formula, symmetry, case, method, remark, result, measured
ordered Cd₀.₅Hg₀.₅Se, P3m1, "(11-20) plane strained biaxially by -4.5%, remaining dimensions unchanged", PET-MAD-S 1.6 (machine-learned potential), without LO-TO splitting, highest zone-center phonon frequency 210 cm-1, -
Sr2HfTiO6, I4/m, -, r2SCAN, -, volume 12.8 Å³/atom, -
CuZn4, C2/m, -, PBE, -, density of states within about 0.2 eV of the Fermi level 0.179 states/eV per atom, -
RuAl, P-6m2, constrained to the CoAl lattice, PBEsol, -, calculated band gap 0.00 eV, "unstrained RuAl (Pm-3m): band gap = 0 eV (metallic, no gap)"
GeSi3O8, C2, -, PBE, -, shortest distance from Si to its first shell of neighbours 1.635 Å; longest distance from Si to its first shell of neighbours 1.648 Å, -
TaNb3V2C6, C2/m, -0.8% uniaxial strain along [010], PBEsol, -, "density of states within about 0.4 eV of the Fermi level 0.422 states/eV per atom; energy relative to the unstrained cell 1.094 meV/atom; uniaxial stress, positive in tension -4.141 GPa", -
YFe4Al8, I4/mmm, -, PET-OMat-S (machine-learned potential), -, volume 14.6 Å³/atom, -
ScPb₂TaO₆, Pmm2, -, r2SCAN, -, mean electron effective mass 0.33 m_e, -
alpha-GeS, -, -, HSE06@PBE, -, calculated smallest direct gap 1.767 eV, "smallest direct gap = 1.6 eV (single crystal, room-temperature absorption)"
rock-salt MgSe, -, -, PBE+SOC, -, Poisson's ratio (Hill average) 0.222; longitudinal speed of sound in a polycrystal 5.326 km/s; transverse speed of sound in a polycrystal 3.183 km/s; elastic Debye temperature 381.0 K, -
ullmannite (NiSbS), -, "(001) plane strained biaxially by +2.4%, remaining dimensions unchanged", PBEsol, -, mean distance to the nearest neighbour 2.416 Å; shortest distance from S to its first shell of neighbours 2.346 Å; longest distance from S to its first shell of neighbours 2.572 Å, -
2H-VTe₂, P6₃/mmc, -, PBE, -, net magnetic moment 0.29 μB/atom, -